DFT results

## Sc-Ir-Ni-Pt compound Sc2IrNi2Pt [C2/c]
r²SCAN+rVV10 results
D(E) averaged from about 0.4 eV below to about 0.4 eV above E_F: 0.814 states/eV per atom

## tantalum titanium nitride TaTiN [P4/nmm]
DFT (r2SCAN) results
average volume per atom: 12.6 A^3/atom

## gamma-GaSe [R3m]
HSE06+D3 results
calculated band gap: 1.89 eV
lab value: band gap 2.1 eV (Photoluminescence)

## C2H4N2S2 [P2_1/c], at 1 GPa
HSE06+D3(BJ) results
average volume per atom: 11.3 A^3/atom